Simulation summary

At the SevenNet-0 (machine-learned potential) level, Ga4PAsSb2 in Amm2 shows a ΔHf of -0.22 eV/atom. At the DFT (PBEsol) level, TiCoCu in I4mm (at 7.5 GPa) shows a calculated energy gap of 0.00 eV. In experiments on Mo3Si (Pm-3n), the volume is 14.61 Å³/atom (diffraction). At the r2SCAN meta-GGA level, A15 Mo3Si in Pm-3n shows an atomic volume of 14.6 Å3/atom. According to r2SCAN meta-GGA, MgCd3ZnS3Se2 in P1 (P1 order with 45% unlike pairs) has a configurational energy relative to the ordered Cm structure containing 37% unlike pairs of -7.889 meV/atom. Measurements on CdTe (F-43m) find a volume of 34.01 Å³/atom (diffraction). At the PET-MAD-S 1.6+D3(BJ) (machine-learned potential) level, wurtzite CdTe in P63mc shows an atomic volume of 34.6 Å3/atom. At the r2SCAN meta-GGA level, BaBF5 in Pmn21 shows a median optical excitation energy of 17.76 eV. According to DFT-LDA, Co₄Rh in I4/m has a total magnetic moment per atom of 1.22 μ_B/atom. At the PET-OMat-S (machine-learned potential) level, In₆GaAs₆Sb in R3m shows a ΔHf of -0.20 eV/atom.